First-principles data

bismuth osmium selenide BiOsSe (P2_1/c, no. 14) | r2SCAN meta-GGA | electric field gradient V_zz at Os -9.64 ×10²¹ V/m² | EFG asymmetry parameter η at the Os site 0.31
chalcopyrite CuAlS2 (I-42d), on the r2SCAN structure | G₀W₀@r2SCAN, plus r2SCAN's shift by spin-orbit coupling | computed band-gap energy 3.31 eV; vs experiment: band gap = 3.5 eV (optical absorption and thermoreflectance)
Sr2MgGe2O7 (P-421m), Ge on Mg's site, in the growth that favours it most | r2SCAN with HSE06 band edges (remark: further charges may be stable) | formation energy with the Fermi level at midgap -1.00 eV
cesium potassium uranium sulfide Cs2KU2S7 (Cmcm, no. 63) | r2SCAN+rVV10 | magnetic polarization J 0.032 T
Zr4Ir2N (Fd-3m) | r2SCAN meta-GGA | electric field gradient V_zz at Ir 10.2 ×10²¹ V/m² | EFG asymmetry parameter η at the Ir site 0.00 | magnitude of e²qQ/h at the Ir site 202 MHz | highest pure quadrupole resonance frequency of iridium 101 MHz
Li2CeN2(0001)/CrGeTe3(0001) heterojunction | r2SCAN+rVV10 with HSE06 band edges (remark: this method missed its lab check) | band offset VBM(film) − VBM(substrate) -0.16 eV | band offset CBM(film) − CBM(substrate) 1.95 eV
NaRuF6 (R-3) | r2SCAN+SOC | m_L(Ru) with the spin axis along [−0.05 −0.05 1] -0.029 μ_B | m_L(F) with the spin axis along [−0.05 −0.05 1] 0.004 μ_B | m_L(Ru) with the spin axis along [−0.09 1 0] -0.030 μ_B | m_L(F) with the spin axis along [−0.09 1 0] 0.004 μ_B
Ba8IrPt2Au intermetallic (Cmmm, no. 65) | r2SCAN meta-GGA | electric field gradient V_zz at Ir 1.58 ×10²¹ V/m² | EFG asymmetry parameter η at the Ir site 0.53 | magnitude of e²qQ/h at the Ir site 31.1 MHz | highest pure quadrupole resonance frequency of iridium 16.3 MHz | electric field gradient V_zz at Pt 5.77 ×10²¹ V/m² | EFG asymmetry parameter η at the Pt site 0.76
MnRh6Al5 intermetallic (Cmmm, no. 65) | r2SCAN+SOC | magnetocrystalline anisotropy energy per unit volume 0.044 MJ/m³ | magnetocrystalline anisotropy energy 0.044 meV per magnetic atom | μ₀H_a 0.32 T
zinc blende Ge0.5Si0.5 (F-43m, no. 216), Ta-on-Ge substitution (Ta_{Ge}) | HSE06 hybrid DFT (remark: further charges may be stable) | (+/0) thermodynamic transition level above the valence band edge 0.11 eV | (+/0) thermodynamic transition level below the conduction band edge 0.99 eV | (0/−) thermodynamic transition level above the valence band edge 0.51 eV | (0/−) thermodynamic transition level below the conduction band edge 0.59 eV
ordered K0.5Na0.5O2 (P2/c, no. 13) | HSE06 hybrid DFT | computed band-gap energy 2.53 eV
LaNi4Pt (Cmmm) | r2SCAN meta-GGA | electric field gradient V_zz at Pt -32.3 ×10²¹ V/m² | EFG asymmetry parameter η at the Pt site 0.71